Calculated properties

With HSE06, we obtain for Ba24CuSn7O40 [I-4] a computed energy band gap of 0.00 eV. Calculations on SbB3O6 [C2] with HSE06 yield a computed energy band gap of 5.32 eV. Calculations on Ag4SnTe5 [I4/m] with r2SCAN+rVV10 yield a volume per atom of 25.4 Å^3/atom. With r2SCAN, we obtain for the (131) surface of Mg5CdO6 [C2/m] an ionization potential (IP) of 5.10 eV. Calculations on Ca2NiPtP2 [Pmc21] with r2SCAN yield a magnetization M of 0.00 μB/atom. Calculations on the (111) facet of Y2AgSe [Cmcm] with r2SCAN yield a work function of 3.16 eV. Calculations on the (010) facet of Nd3SbSe2 [Immm] with r2SCAN (remark: on (010), next to Nd) yield a DFT-r2SCAN energy of side-by-side NH3 dissociation products of 0.25 eV. In experiments on Mg0.2Zn0.8O (wurtzite, P63mc), the band gap is 3.58 eV (film, 300 K, UV-Vis transmittance and reflectance). With HSE06, we obtain for MgZn4O5 [P3m1] a computed energy band gap of 2.73 eV. Calculations on ordered Cd0.2Zn0.8O [I-4m2] with HSE06 (on a learned potential's structures, which DFT didn't relax again where its forces were small, with any size correction from that potential's own relaxations, and in HSE06's lattice) (remark: here with no correction for the supercell's size) yield a HSE06 migration barrier of interstitial Cu along the lowest-energy path of 0.728 eV. Calculations on KAgBiCl5 [P-1] (spin-unpolarized) with HSEsol yield a volume per atom of 31.1 Å^3/atom. Experimentally, SiAs (C2/m) has a band gap of 1.45 eV (powder, diffuse reflectance). Calculations on SiAs [P63/mmc] with HSE06 yield a computed smallest direct gap of 2.42 eV and a computed E_g^SOC of 1.26 eV. With the study of a defect (r2SCAN, against HSE06's band edges, with one trapped carrier's self-interaction removed), we obtain for substitutional lithium on the calcium site in CaO3 [Aea2] a defect formation energy E_f (E_F at midgap, most favorable chemical potentials) of -0.53 eV and a defect formation energy at mid-gap on the lowest-energy site under the most favorable growth conditions of -0.53 eV.